Calculated properties

According to rMS-RPBEl, PdPt$_3$ (I4/mmm) ((001) plane strained biaxially by +3%) has a calculated energy gap of 0.0 eV.

According to r2SCAN meta-GGA, B2 VRu (Pm-3m) (+1.5% uniaxial strain along [111]) has an a-axis lattice constant of 2.992 Å, a volumetric mass density of 9.431 g/cm^3, an average nearest-neighbor distance of 2.579 Å, a shortest Ru–X distance (X in the first shell) of 2.579 Å, a maximum distance from Ru to its first-shell neighbors of 2.625 Å and an average lateral strain of -0.491 %. As measured, unstrained VRu (Pm-3m) has a = 3 Å (diffraction).

According to r2SCAN meta-GGA, SrCaSTe (R3m) has an electron band mass of 0.40 mₑ.

At the r2SCAN meta-GGA level, GaInS$_2$Te (Cc) shows a static relative permittivity of 11.